First-principles data

Task: estimate the GGA-PBEsol result for K2HfF4BrCl [Cm] (at 3 GPa).
Answer: cell volume per atom 18.8 A^3/atom

Task: estimate the PET-OMAD-S (machine-learned potential) result for silver (+0.75% isotropic strain within the (110) plane).
Answer: cell volume per atom 16.7 A^3/atom
As measured, unstrained Ag (Fm-3m) has a volume of 17.06 Å³/atom (diffraction).

Q: What does GGA-PBEsol give for hexagonal rhodium [No. 194]?
A: The cell volume per atom is 13.5 A^3/atom.
Experiment gives Rh (Fm-3m) a volume of 13.75 Å³/atom (diffraction).

Task: estimate the r²SCAN+D3(BJ)-ATM result for orthorhombic Ru2CuAl3 [No. 38].
Answer: cell volume per atom 13.4 A^3/atom

Q: What does r²SCAN+D4 give for hexagonal InGaO3 [P63/mmc] (-0.75% uniaxial strain along [11-20])?
A: The cell volume per atom is 11.4 A^3/atom.
In the lab, unstrained InGaO3 (P63/mmc) shows a volume of 11.42 Å³/atom (diffraction).

Task: estimate the r²SCAN+D3(BJ)-ATM result for rhombohedral NaLi2AsBr6 [No. 148].
Answer: cell volume per atom 26.2 A^3/atom

Task: estimate the SevenNet-0 (machine-learned potential) result for L12 TiIr3 [No. 221] (-1% isotropic strain within the (001) plane).
Answer: cell volume per atom 14.5 A^3/atom
When unstrained TiIr3 (Pm-3m) is measured, the volume is 14.21 Å³/atom (diffraction).

Task: estimate the r²SCAN result for cubic FeMn [No. 221] (remark: doubtful).
Answer: cell volume per atom 11.7 A^3/atom

Q: What does r²SCAN give for tetragonal In2GaAlAs4 [No. 121]?
A: The cell volume per atom is 25.5 A^3/atom.

Q: What does optB88-vdW give for tetragonal Nb3Ru4Cu [No. 139]?
A: The cell volume per atom is 15.3 A^3/atom.

Task: estimate the PET-OMat-S (machine-learned potential) result for Cd2Zn3S4Se [Imm2].
Answer: cell volume per atom 23.1 A^3/atom

Task: estimate the WC result for rhombohedral Zr2GaC [No. 160].
Answer: cell volume per atom 16.6 A^3/atom

Q: What does r²SCAN give for CoNiAgAl [Pmm2]?
A: The cell volume per atom is 13.2 A^3/atom.

Task: estimate the r²SCAN result for delafossite LuAgO2 [R-3m].
Answer: cell volume per atom 15.6 A^3/atom

Task: estimate the r²SCAN result for ZrTaSi2 [P21/m].
Answer: cell volume per atom 16.3 A^3/atom

Task: estimate the PET-MAD-S 1.6 (machine-learned potential) result for rhombohedral In2Te [No. 166].
Answer: cell volume per atom 31.5 A^3/atom